{"formula": "C₄TaWZr₂", "sg": "#10", "xc": "OFR2", "calculated bandgap [eV]": 0.00}
{"formula": "BaLaO₄Sr₂", "sg": "#8", "xc": "PBEsol", "average volume per atom [Å3/atom]": 17.5}
{"formula": "CaHfNa₂Te₄", "sg": "#10", "case": "(001) biaxial strain, ε = -0.8%", "xc": "PBEsol", "strain energy per atom [meV/atom]": 0.784, "avg. in-plane stress (+ = tension) [GPa]": -0.536}
{"formula": "AcNaSe₂Sr₂Te₂", "sg": "#10", "xc": "HSE06", "formation energy per atom [eV/atom]": -1.92}
{"formula": "NbPt₂Se₈Sn", "sg": "#10", "xc": "optB88-vdW", "density of states within about 0.4 eV of the Fermi energy [states/eV per atom]": 0.330}
{"formula": "IrSbV", "sg": "#216", "case": "under 2.5 GPa pressure", "xc": "r2SCAN+rVV10", "total magnetic moment per atom [μ_B/atom]": 0.33}
{"formula": "O₆SeTe", "sg": "#148", "case": "+2.4% uniaxial strain parallel to [0001]", "xc": "GW (G0W0 from HSE06)", "calculated bandgap [eV]": 3.01}
{"formula": "AgC₂K", "sg": "#123", "case": "(110) biaxial strain, ε = -2.25%", "xc": "LDA", "minimum optical phonon frequency ω_min at the Γ point (imaginary modes negative) [cm^-1]": 63.05}
{"formula": "B2 AuMg", "sg": "Pm-3m", "case": "+0.75% biaxial strain in the (001) plane", "xc": "r²SCAN", "density [g/cm3]": 10.46, "mean nearest-neighbor separation [Å]": 2.836, "shortest bond length from Au to its first coordination sphere [Å]": 2.836, "d_max from Au to its first coordination shell [Å]": 2.836, "(001) out-of-plane strain [%]": -1.178}
{"formula": "CaInLa₂N", "sg": "#123", "xc": "r²SCAN", "remark": "doubtful", "phonon-induced electrical resistivity parallel to the basal plane at 300 K [uOhm cm]": 91.22, "phonon resistivity ρ_ph parallel to c at T = 300 K [uOhm cm]": 84.71, "λ_ep": 0.230, "average distance an electron travels between collisions at 300 K [nm]": 7.683}
{"formula": "Cu2ZnSnSeTe3", "sg": "Cm", "case": "+3% biaxial strain in the (001) plane, other dimensions held", "xc": "r²SCAN", "remark": "without LO-TO splitting", "highest Γ-point phonon frequency [cm^-1]": 187}
{"formula": "MgCdZnO3", "sg": "P-3m1", "xc": "HISS", "calculated bandgap [eV]": 3.80}
{"formula": "Br₂Cl₄Cs₂Po", "sg": "#139", "xc": "PBEsol", "orientationally averaged electronic relative permittivity ε_r,∞": 3.531, "mean long-wavelength refractive index": 1.879, "double refraction (n_e − n_o)": 0.085}
{"formula": "Au₃SSe₃Ta", "sg": "#160", "case": "in the Ag₃TaSSe₃ lattice", "xc": "HSE06", "calculated bandgap [eV]": 1.10}
{"formula": "CuPS", "sg": "#62", "xc": "PBEsol", "minimum optical phonon frequency ω_min at the Γ point (imaginary modes negative) [cm^-1]": 58.28, "κ_l,avg (300 K) [W m⁻¹ K⁻¹]": 11.05, "orientation-averaged phonon thermal conductivity at 300 K for isotopically pure material [W m⁻¹ K⁻¹]": 11.16}
{"formula": "ilmenite-type manganese metastannate", "measured": "volume = 12.02 Å³/atom (diffraction)", "xc": "HSE06", "remark": "not the ground state", "average volume per atom [Å3/atom]": 12.0}
{"formula": "Ta3Cr", "sg": "P4/mmm", "case": "+2% biaxial strain in the (100) plane, other dimensions held", "xc": "PET-OMat-S (machine-learned potential)", "strain energy per atom [meV/atom]": 17.03, "avg. in-plane stress (+ = tension) [GPa]": 7.928}
{"formula": "ordered PbSe₀.₅Te₀.₅", "sg": "#156", "case": "under 0.5 GPa pressure", "xc": "r²SCAN", "minimum optical phonon frequency ω_min at the Γ point (imaginary modes negative) [cm^-1]": 17.75}
{"formula": "AlCoRu", "sg": "#63", "case": "+1.6% equibiaxial strain in (001), other strain components zero", "xc": "optB88-vdW", "total magnetic moment per atom [μ_B/atom]": 0.70}
{"formula": "Rh2Sn3Pb", "sg": "Fmm2", "xc": "r2SCAN-L", "density of states within about 0.2 eV of the Fermi energy [states/eV per atom]": 0.440}
{"formula": "Mg2ZrIn5", "sg": "C222", "xc": "PBEsol", "remark": "doubtful: the cell and its end members may not have kept one structure", "alloy formation enthalpy from the I4/mmm parent compounds MgZr₃ and MgIn₃ [meV/atom]": -76.10}
{"formula": "BiK₃Se₄", "sg": "#12", "case": "in the Ag₃BiSe₄ lattice", "xc": "SevenNet-0 (machine-learned potential)", "remark": "without LO-TO splitting", "highest Γ-point phonon frequency [cm^-1]": 291}
{"formula": "Cu₂Nb", "sg": "#191", "xc": "vdW-DF", "density of states within about 0.4 eV of the Fermi energy [states/eV per atom]": 0.408}
{"formula": "F₆NiSn", "sg": "#148", "case": "under 2.5 GPa pressure", "xc": "PBEsol", "minimum optical phonon frequency ω_min at the Γ point (imaginary modes negative) [cm^-1]": 151.5}